- C6H2CdN2O4 (P21/c): r2SCAN+rVV10 formation energy per atom -0.52 eV atom⁻¹
- C18H36Cl4N8O6Pt (P-1): r2SCAN+rVV10 formation energy per atom -0.26 eV atom⁻¹
- Pd2LuBa3O9 (P63/mmc): DFT-r2SCAN formation energy per atom -2.17 eV atom⁻¹
- AlNi4La (P-6m2): DFT-r2SCAN formation energy per atom -0.37 eV atom⁻¹; vs experimental value: AlNi4La (alloy, P6/mmm): formation enthalpy -283.2 kJ/mol (298.15 K, solution calorimetry in HCl)
- ScRu2B3 (Cmcm): DFT-r2SCAN formation energy per atom -0.67 eV atom⁻¹
- Cu3FeSc4 (P4/mmm): DFT-r2SCAN formation energy per atom -0.18 eV atom⁻¹
- Ga4Rh5Ta (P4/mmm): DFT-r2SCAN formation energy per atom -0.71 eV atom⁻¹
- V2MgSe4 (C2/m): DFT-r2SCAN formation energy per atom -1.13 eV atom⁻¹
- CsAtO3 (R3m): DFT-r2SCAN formation energy per atom -0.97 eV atom⁻¹
- Ir8La3Ca (R3m): DFT-r2SCAN formation energy per atom -0.72 eV atom⁻¹
- ErSmRb2S4 (P2/m): r2SCAN+rVV10 formation energy per atom -2.16 eV atom⁻¹
- Ag5Sb4 (I4/mmm): DFT-r2SCAN formation energy per atom 0.14 eV atom⁻¹
- InIrBa5 (C2/c): DFT-r2SCAN formation energy per atom -0.27 eV atom⁻¹
- Ni2CoSc2 (Immm): DFT-r2SCAN formation energy per atom -0.34 eV atom⁻¹
- CrHgCsBr6 (P312): r2SCAN+U+rVV10 formation energy per atom -1.04 eV atom⁻¹
- AgRu4Hf5 (P4/mmm): DFT-r2SCAN formation energy per atom -0.67 eV atom⁻¹